First-principles data

PBEsol run on HgTe [P3221], at 2 GPa finished: atomic volume = 28 Å^3/atom; vs expt.: HgTe (F-43m) at ambient pressure: volume = 34.01 Å³/atom (diffraction)
WC run on monoclinic TiNbMoSi₆ [No. 3] finished: atomic volume = 14 Å^3/atom
r²SCAN run on rhombohedral Hf₂Zr₃CN₄ [No. 166], (0001) in-plane biaxial strain of +0.5% finished: atomic volume = 12 Å^3/atom
PBE+D3(BJ) run on trigonal Bi₃Te₂O [No. 164] finished: atomic volume = 28 Å^3/atom